First-principles data

formula; symmetry; method; remark; highest phonon wavenumber at q = 0 (without LO–TO splitting) [cm-1]; experiment
zinc-blende BP; F-43m; LDA; without LO-TO splitting; 822; highest zone-centre phonon 794 cm⁻¹ (zinc blende, 300 K, Raman scattering)
trigonal Li₂ZrF₆; -; SCAN; without LO-TO splitting; 583; -
ilmenite-type NiTiO₃; -; HSEsol; without LO-TO splitting; 735; highest zone-centre phonon 705 cm⁻¹ (powder, Raman spectroscopy)
EuF₂; Fm3̄m, No. 225; r²SCAN+D4; without LO-TO splitting; 290; -
zinc-blende AlP; F-43m; PET-OMAD, harmonic, on a structure that the potential relaxed and DFT didn't; without LO-TO splitting; 431; zone-centre TO phonon 13.2 THz
portlandite (Ca(OH)₂); -; revPBE; without LO-TO splitting; 3743; highest zone-centre phonon 3640 cm⁻¹ (portlandite, powder, FTIR transmittance in KBr pellet)
cubic SrTiO₃; Pm3̄m, No. 221; HSE06; without LO-TO splitting; 536; highest zone-centre phonon 544 cm⁻¹ (cubic perovskite, single crystal, 300 K, infrared ellipsometry)
orthorhombic PdSe₂; -; PBE0; without LO-TO splitting; 286; highest zone-centre phonon 271.5 cm⁻¹ (orthorhombic puckered pentagonal layered, 300 K, Raman)
Ta2AlC MAX phase; P63/mmc; revPBE+D3; without LO-TO splitting; 686; -
Ti₂InC MAX phase; -; PBEsol; without LO-TO splitting; 651; -
kyawthuite (BiSbO₄); C2/c, No. 15; RPBE; without LO-TO splitting; 691; highest zone-centre phonon 783 cm⁻¹ (powder, Raman)
GaP; -; vdW-DF3-opt2; without LO-TO splitting; 350; highest zone-centre phonon 364.8 cm⁻¹ (far-infrared ellipsometry)
ZnCr₂O₄; Fd3̄m, No. 227; r²SCAN+D3; without LO-TO splitting; 695; highest zone-centre phonon 684 cm⁻¹ (cubic normal spinel, powder, 300 K, Raman)
Bi2MnTe4; R-3m; LAK; without LO-TO splitting; 147; -
rock-salt NaF; -; PBE; without LO-TO splitting; 224; highest zone-centre phonon 250.5 cm⁻¹
B1 PbS; -; AM05; without LO-TO splitting; 59; highest zone-centre phonon 65.04 cm⁻¹ (300 K, zone-centre TO phonon)
rock-salt YbTe; -; r²SCAN0; without LO-TO splitting; 106; zone-centre TO phonon 98 cm⁻¹ (IR)
Rb₂ZrF₆; P3̄m1, No. 164; BLYP; without LO-TO splitting; 544; -
wurtzite CdSe; P63mc; r²SCAN+D4; without LO-TO splitting; 187; -
perovskite KCoF₃; -; BEEF-vdW; without LO-TO splitting; 355; highest zone-centre phonon 422.9 cm⁻¹ (infrared reflectivity fit)
zinc-blende ZnS; F4̄3m, No. 216; PET-OMAD, harmonic, on a structure that the potential relaxed and DFT didn't; without LO-TO splitting; 278; highest zone-centre phonon 278 cm⁻¹ (at 16 K, by Raman scattering)
stibnite Sb2S3; Pnma; r²SCAN+rVV10; without LO-TO splitting; 344; -
thiospinel ZnCr₂S₄; -; r²SCAN0; without LO-TO splitting; 401; -
gahnite (ZnAl₂O₄); -; SCAN; without LO-TO splitting; 789; highest zone-centre phonon 758 cm⁻¹ (single crystal, Raman)